Calculated properties

- Y2Co3Al14 [P63/mmc]: DFT (r2SCAN) electric field gradient (EFG) Vzz at cobalt nuclei 1.13 ×10²¹ V/m², ηQ(Co) 0.43, abs(CQ) for Co 11.5 MHz, highest Co NQR frequency 2.42 MHz
- Sr-åkermanite (strontium magnesium disilicate) [P-421m]: DFT (r2SCAN) incompressibility 95 GPa; vs measured: bulk modulus 107 GPa (high-pressure synchrotron X-ray diffraction)
- Zr2WSi2 [P4/mbm]: DFT (r2SCAN) C11 328 GPa, C12 134 GPa, C13 113 GPa, C33 263 GPa, C44 145 GPa, C66 123 GPa
- Sr6Pd3Pt [P21/m]: DFT (r2SCAN) ωp 1.92 eV, root mean square (RMS) electron velocity on the Fermi surface 3.39 ×10⁵ m/s, ρ·λ 48.3 ×10⁻¹⁶ Ω m², min. plasma freq. 1.42 eV, maximum plasma frequency 2.32 eV, product of resistivity and electron mean free path along the most favourable axis 36.0 ×10⁻¹⁶ Ω m²
- LiNpHfS4 [Imma]: DFT (r2SCAN) electronic density of states at the Fermi level N(EF) 0.038 per eV per atom
- Ca3Mg2Ag [Cmmm]: DFT (r2SCAN) unscreened intraband plasma energy 4.84 eV, lowest principal unscreened plasma frequency 4.51 eV, first (lowest) plasmon energy 9.65 eV, −ε1/ε2 at 633 nm 1.0, solar absorptance of an opaque sample 29 %, daylight transmittance of a 10 nm film 48 %
- Ti2VCo3 [P-3m1]: DFT (r2SCAN) abs(CQ) for V 0.545 MHz, highest V NQR frequency 0.117 MHz
- ordered LaAu2Sn1.5Ge0.5 [P-4m2]: DFT (r2SCAN) width of the hyperbolic region 0.00 eV, average interband ε₂ between 800 and 2500 nm 33